Calculated properties

1. Na2HgO2 [I4/mmm]: mBJ electron effective mass 0.78 mₑ
2. rhombohedral MgZnSe2 [R-3m]: PBE compression modulus 67 GPa
3. cubic magnesium oxide [Fm-3m], at a pressure of 3 GPa: HSE06@PBE computed energy gap 6.66 eV; vs experiment: MgO (magnesia, Fm-3m) at ambient pressure: band gap = 7.8 eV
4. hexagonal Nb2MoCN2 [P-6m2]: r²SCAN c-axis resistivity–mean free path product 147.7 10⁻¹⁶ Ω m²
5. stishovite (silica) [P42/mnm], at a pressure of 5 GPa: PBE0@PBE computed energy gap 8.54 eV; vs experiment: SiO2 (P42/mnm) at ambient pressure: optical gap = 8.75 eV (single crystal, 290 K, optical absorption threshold)
6. trigonal ZrTa2C3 [P-3m1]: r²SCAN a-axis lattice constant 3.210 Å, c lattice constant 7.877 Å, density ρ 11.56 g/cm³, mean nearest-neighbour (NN) spacing 2.254 Å
7. cubic Mo3Ni [Pm-3m]: PBE atomic volume 14.5 Å³ per atom
8. trigonal Sc2GaN3 [P-3m1], fixed Sc2InN3 cell: PBEsol mean nearest-neighbour (NN) spacing 2.255 Å, mean Ga-site bond distance (CN = 6) 2.232 Å
9. wurtzite aluminum nitride [P63mc], (0001) in-plane biaxial strain of +2%: LDA electron effective mass 0.29 mₑ
10. cubic Na4I3Br [Pm-3m]: PET-OMAD-S (machine-learned potential) vt (polycrystal) 1.608 km/s, elastic-constant Debye temperature TD 168.8 K
11. cubic tantalum [Im-3m]: PBEsol a-axis lattice constant 3.283 Å, density ρ 16.98 g/cm³, mean nearest-neighbour (NN) spacing 2.843 Å, minimum distance from Ta to its nearest neighbors 2.843 Å, longest Ta bond length in the first coordination shell 2.843 Å; vs experiment: a = 3.31 Å (bcc), density = 16.65 g/cm³ (initial density of shock-compression samples)
12. cubic TiNi2Ga [Fm-3m], fixed TiNi2Sn cell: LDA elastic constant C44 39.39 GPa, maximum site-projected spin moment 0.000 μ_B, Poisson's ratio (Voigt–Reuss–Hill average) 0.388, polycrystalline longitudinal sound velocity 4.636 km/s, vt (polycrystal) 1.983 km/s, elastic-constant Debye temperature TD 281.6 K
13. C15 LaRh2: r²SCAN λ 0.308, average distance an electron travels between collisions at 300 K 6.782 nm
14. HfWMoC2 [R3m]: r²SCAN density ρ 12.67 g/cm³, mean nearest-neighbour (NN) spacing 2.153 Å, a-axis lattice constant 3.155 Å, c lattice constant 21.99 Å, mean Hf-site bond distance (CN = 3) 2.231 Å
15. magnesium aluminate spinel [Fd-3m], (001) plane strained biaxially by -4.5%, remaining dimensions unchanged: PET-OMAD-S+D3(BJ) (machine-learned potential) strain energy 55.27 meV atom⁻¹, direction-averaged in-plane stress σip (positive for tension) -23.00 GPa
16. MgCdS2 [P-4m2], +1% biaxial strain in the (001) plane: PET-OMAD-S (machine-learned potential) strain energy 0.664 meV atom⁻¹, direction-averaged in-plane stress σip (positive for tension) 0.443 GPa
17. CaCuO2 [P4/mmm], at 5 GPa: r²SCAN product of resistivity and electron mean free path in the ab plane 12.06 10⁻¹⁶ Ω m², c-axis resistivity–mean free path product 796.2 10⁻¹⁶ Ω m²
18. zinc-blende ZnS: HSE06 computed energy gap 3.47 eV; vs experiment: band gap = 3.7 eV (zincblende, 300 K)
19. ZrP [Fm-3m]: PET-OMAD-S (machine-learned potential) shear modulus (VRH average) 59.21 GPa, E_Hill 155.5 GPa, elastic constant C11 332.3 GPa, elastic constant C12 41.66 GPa, elastic constant C44 29.12 GPa, Poisson's ratio (Voigt–Reuss–Hill average) 0.313
20. tetragonal YGaN2 [P-4m2], at a pressure of 7.5 GPa: r²SCAN volume change -4.766 %
21. cubic beryllium telluride [F-43m], at a pressure of 0.5 GPa: GW (G₀W₀@PBE) computed direct gap Eg,dir 4.709 eV; vs experiment: BeTe (F-43m) at ambient pressure: smallest direct gap = 4.1 eV (298 K)
22. B2 MgY: CHGNet 0.3.0 (machine-learned potential) atomic volume 27.5 Å³ per atom; vs experiment: volume = 27.20 Å³/atom (diffraction)
23. TiTaC2 [R-3m]: PBE mean density of states in a window of roughly ±0.2 eV centred on EF 0.302 states/eV per atom, mean carrier speed at the Fermi energy 6.705 10⁵ m/s
24. AlB2-type scandium diboride, +1.5% [11-20]/[1-100] shear strain: LDA mean density of states in a window of roughly ±0.2 eV centred on EF 0.305 states/eV per atom, mean carrier speed at the Fermi energy 6.040 10⁵ m/s, strain energy 1.624 meV atom⁻¹, τ_shear 3.641 GPa
25. cubic TaWMo2 [Fm-3m]: PBEsol a-axis lattice constant 6.333 Å, density ρ 14.56 g/cm³, mean nearest-neighbour (NN) spacing 2.742 Å
26. CaCN2 [C2/m]: PBEsol compression modulus 75 GPa
27. tetragonal TiTaGe2 [P4/mmm]: PBEsol (remark: doubtful: the cell is unstable against strain in DFT) elastic constant C11 199.5 GPa, elastic constant C12 129.7 GPa, elastic constant C13 127.7 GPa, elastic constant C33 214.5 GPa, elastic constant C44 23.94 GPa
28. AgCd [Pm-3m]: LDA mean density of states in a window of roughly ±0.2 eV centred on EF 0.251 states/eV per atom, mean carrier speed at the Fermi energy 15.64 10⁵ m/s, ħω_p (directional average) 9.494 eV, product of resistivity and electron mean free path, averaged over directions 8.670 10⁻¹⁶ Ω m²
29. hcp zinc [P63/mmc], (0001) in-plane biaxial strain of +2.4%: PBEsol ρ(300 K) 6.6 micro-ohm cm; vs experiment: unstrained Zn (P63/mmc): resistivity = 5.9 μΩ cm (298 K)
30. WMoC [I41md]: PBEsol compression modulus 317 GPa
31. Pt2Ga3 [P-3m1]: PBEsol enthalpy of formation -0.61 eV atom⁻¹
32. matlockite-type BaFCl: AM05 computed energy gap 5.35 eV